Calculated properties

Formula, Case, Functional, Theoretical minimum direct band gap [eV], observed
cubic AlSb, based on the r²SCAN-rVV10 crystal structure, DD-RSH-CAM with spin-orbit coupling, 2.22, smallest direct gap = 2.22 eV